DFT results

Q: What does HSE06 hybrid DFT give for zinc(II) selenide?
A: The calculated direct gap Eg^dir is 2.48 eV.
Experiment gives ZnSe (F-43m) a band gap of 2.7 eV (p-type).

Task: estimate the r2SCAN meta-GGA result for half-Heusler LiAlGe.
Answer: calculated direct gap Eg^dir 1.95 eV

Q: What does HSE06 hybrid DFT give for Na2Zn(CO3)2 (R-3)?
A: The calculated direct gap Eg^dir is 6.36 eV.

Q: What does HSE06 hybrid DFT give for rhombohedral sodium indate (R-3m, no. 166)?
A: The calculated direct gap Eg^dir is 3.68 eV, the crystal density is 5.69 g/cm3 and the decomposition energy ΔEd (compound minus competing phases) is -155 meV per atom.
In experiments on it, the band gap is 3.9 eV (rhombohedral delafossite, powder, diffuse reflectance spectroscopy).

Task: estimate the r2SCAN meta-GGA result for cubic LiSiB (F-43m, no. 216).
Answer: calculated direct gap Eg^dir 2.65 eV

Q: What does HSE06 hybrid DFT give for tetragonal KMgAs (P4/nmm, no. 129)?
A: The calculated direct gap Eg^dir is 2.00 eV and the calculated E_gap with SO coupling is 1.86 eV.

Q: What does HSE06 hybrid DFT give for stannite copper magnesium tin sulfide?
A: The calculated direct gap Eg^dir is 1.48 eV.
In experiments on Cu2MgSnS4 (I-42m), the band gap is 1.6 eV.

Task: estimate the HSE06 hybrid DFT result for rhombohedral KInO2 (R-3m, no. 166).
Answer: calculated direct gap Eg^dir 3.87 eV

Task: estimate the r2SCAN meta-GGA result for MgZrF6 (Fm-3m).
Answer: calculated direct gap Eg^dir 7.60 eV

Q: What does HSE06 hybrid DFT give for rhombohedral Na2Mg(CO3)2 (R-3m, no. 166)?
A: The calculated direct gap Eg^dir is 5.51 eV.

Q: What does r2SCAN+rVV10 give for tetragonal AgCu2TaS4 (P-42m, no. 111)?
A: The calculated direct gap Eg^dir is 2.48 eV.

Q: What does HSE06 hybrid DFT give for cubic Cs2AgAlF6 (Fm-3m, no. 225)?
A: The calculated direct gap Eg^dir is 5.70 eV.

Q: What does HSE06 hybrid DFT give for rhombohedral K4BeBi2 (R-3m, no. 166)?
A: The calculated direct gap Eg^dir is 1.11 eV.

Q: What does HSE06 hybrid DFT give for cubic double perovskite strontium aluminum niobate?
A: The calculated direct gap Eg^dir is 4.51 eV and the calculated E_gap with SO coupling is 4.47 eV.

Q: What does HSE06+D3 give for half-Heusler ScPtSb?
A: The calculated direct gap Eg^dir is 1.79 eV, the crystal density is 9.90 g/cm3 and the decomposition energy ΔEd (compound minus competing phases) is -273 meV per atom.

Q: What does HSE06 hybrid DFT give for rhombohedral RbLuO2 (R-3m, no. 166)?
A: The calculated direct gap Eg^dir is 5.12 eV and the crystal density is 7.41 g/cm3.
Experiment gives it a density of 7.6 g/cm³.

Q: What does r2SCAN meta-GGA give for trigonal cesium hexafluorostannate (P-3m1, no. 164)?
A: The calculated direct gap Eg^dir is 6.65 eV.

Task: estimate the DFT (PBEsol) result for trigonal potassium silicofluoride (P-3m1, no. 164).
Answer: calculated direct gap Eg^dir 7.46 eV
In experiments on K2SiF6 (Fm-3m), the optical gap is 9.6 eV (powder, 7.3 K, exciton peak in synchrotron VUV luminescence excitation spectrum).

Q: What does r2SCAN meta-GGA give for cubic LiGeB (F-43m, no. 216)?
A: The calculated direct gap Eg^dir is 2.27 eV.